Calculated properties

- rhombohedral ordered CsTlI1.5Cl1.5 (space group R3m), under biaxial strain of +1% in the (0001) plane: SevenNet-l3i5 (machine-learned potential) strain energy 0.491 meV/atom, average of the two in-plane principal stresses (tension taken as positive) 0.183 GPa
- hafnium tin sulfide HfSnS4, isolated sheet, lattice fixed to that of TiSnS4: PBE ionization energy 6.28 eV
- tetragonal HfSnGe2O8 (space group I-4): rSCAN calculated band gap 2.66 eV
- potassium chloride (KCl): LDA average volume per atom 28.0 Å^3/atom [experiment: volume 31.08 Å³/atom (298 K, diffraction)]
- hexagonal WSiC2 (space group P63mc): PBEsol D(E) averaged from about 0.2 eV below to about 0.2 eV above EF 0.363 states/eV per atom
- cubic chromium aluminum boride Cr3Al2B (space group P4132): PBE ΔHf -0.08 eV/atom
- ZrPbS (space group P4/nmm), at 1.5 GPa: PBEsol ΔV/V -1.524 %
- orthorhombic ordered Ta0.5Nb0.5Bi (space group Imm2): PBE ΔHf 0.41 eV/atom